Simulation summary

r2SCAN+U run on CsFeO2 (Cmce) finished: largest atomic magnetic moment = 3.64 Bohr magnetons, saturation magnetisation μ_0M_s = 0.00 T, ferromagnetic stabilization energy relative to the lowest competing magnetic order = -242 meV per magnetic atom [expt.: CsFeO2 (Pbca): ordered moment = 3.9 μB (for Fe, neutron powder diffraction)]
G0W0@r2SCAN, before the exciton run on mullite-type Ga₄Bi₂O₉ finished: computed G0W0 band gap without excitonic effects = 4.88 eV